1. AlBN<sub>2</sub> (P-4m2, No. 115), (110) biaxial strain, ε<sub>∥</sub> = +3%, ε<sub>⊥</sub> = 0: WC calculated min. direct gap 3.026 eV
2. BeMgO<sub>2</sub> (I-42d, No. 122): DFT-LDA heat of formation -2.94 eV per atom
3. MgZn<sub>5</sub>S<sub>6</sub> (C222, No. 21), uniaxial [001] strain of -3%: M05 absorption edge at α = 10 μm⁻¹ 5.602 eV, 589 nm reflectivity 13.76 %, optical constant n at 589 nm 2.179, optical constant k at λ = 589 nm 0.000, optical constant n at 193 nm 3.048, optical constant k at λ = 193 nm 0.692
4. Pt<sub>3</sub>Au (Cmmm, No. 65): LAK calculated energy band gap 0.00 eV
5. InSeBr (P3m1): HSE06+D3 absorption edge at α = 10 μm⁻¹ 3.445 eV, 589 nm reflectivity 17.48 %, optical constant n at 589 nm 2.437, optical constant k at λ = 589 nm 0.000, optical constant n at 193 nm 2.648, optical constant k at λ = 193 nm 1.646
6. Hf<sub>2</sub>Sn<sub>3</sub>S<sub>6</sub>Se<sub>4</sub> (P3m1, No. 156), under 3 GPa: r2SCAN+rVV10 electron effective mass 0.49 m_e
7. CdCr<sub>2</sub>VO<sub>6</sub> (R3, No. 146), ordering with R3 symmetry, 100% of pairs unlike: SOGGA11 magnetic moment 0.70 μB/atom
8. LaInGa (P6<sub>3</sub>/mmc, No. 194), in the LaHgGa lattice: GGA-PBEsol density of states within about 0.2 eV of the Fermi energy 0.564 states/eV per atom
9. Mo<sub>2</sub>HfPtSe<sub>8</sub> (P2/m, No. 10), under 2 GPa: r2SCAN+rVV10 density of states within about 0.4 eV of the Fermi energy 0.584 states/eV per atom
10. KV<sub>2</sub>S<sub>2</sub>O (P4/mmm, No. 123), under biaxial strain of +0.8% in the (001) plane: GGA-PBEsol unit cell dimension a 3.897 angstrom, c-axis length 6.860 angstrom, mass per unit volume 3.524 g cm⁻³, average nearest-neighbor distance 2.361 angstrom, minimum first-shell distance around K 3.332 angstrom, longest K–neighbour distance in the first coordination sphere 3.945 angstrom
11. B<sub>7</sub>AlAs<sub>2</sub>Sb<sub>6</sub> (Pm, No. 6): PET-MAD-S 1.6 (machine-learned potential) θ<sub>D</sub>^el 450.2 K
12. PdSe2 (Pa-3): GGA-PBEsol polycrystalline longitudinal sound velocity 4.136 km/s, speed of sound (shear waves, polycrystal) 1.786 km/s, θ<sub>D</sub>^el 223.6 K
13. HgSnSeTe (Amm2, No. 38): DFT-LDA (remark: doubtful) average v<sub>F</sub> 9.334 10⁵ m/s
14. Au3Cu (I4/mmm): GGA-PBEsol mean atomic volume 15.7 A^3/atom; vs expt.: Au3Cu (Pm-3m): volume 17.07 Å³/atom (diffraction)
15. Fe<sub>3</sub>PtNi<sub>4</sub> (C2/m, No. 12): GGA-PBEsol unit cell dimension a 8.008 angstrom, cell parameter along the b axis 3.555 angstrom, c-axis length 7.157 angstrom, mass per unit volume 10.88 g cm⁻³, average nearest-neighbor distance 2.467 angstrom, β (conventional cell) 116.5 °
16. HfMnIrSn (F-43m): r2SCAN meta-GGA mass per unit volume 14.09 g cm⁻³, average nearest-neighbor distance 2.752 angstrom, unit cell dimension a 6.354 angstrom, ⟨d<sub>NN</sub>⟩ (Hf site, 8-fold coordination) 2.752 angstrom
17. GeSc<sub>2</sub>Te<sub>4</sub> (I-4m2, No. 119): GGA-PBEsol mean atomic volume 27.8 A^3/atom
18. Cs<sub>6</sub>H<sub>4</sub>ClF (C2/m, No. 12): HSE06 hybrid DFT calculated energy band gap 3.79 eV
19. K<sub>2</sub>LiSb (Cmcm, No. 63): B3LYP calculated min. direct gap 2.158 eV
20. C<sub>8</sub>H<sub>4</sub>N<sub>2</sub>Se<sub>2</sub> (P2<sub>1</sub>/c, No. 14), under 1 GPa: r2SCAN+D3(BJ)-ATM mean atomic volume 11.6 A^3/atom
21. L12 AlCo<sub>3</sub>, parallel spins: r2SCAN+SOC density of states within about 0.2 eV of the Fermi energy 0.589 states/eV per atom, largest atomic spin magnetic moment 1.495 μ_B, maximum absolute site-resolved orbital moment m<sub>orb</sub> 0.058 μ_B
22. NaAg<sub>2</sub>AlH<sub>6</sub> (Fm-3m, No. 225): MS-B86bl mean atomic volume 11.0 A^3/atom
23. CuScSe<sub>2</sub> (P3m1, No. 156): GGA-PBEsol mean atomic volume 20.3 A^3/atom
24. W3CrO12 (Cm): GGA-PBEsol mean atomic volume 13.6 A^3/atom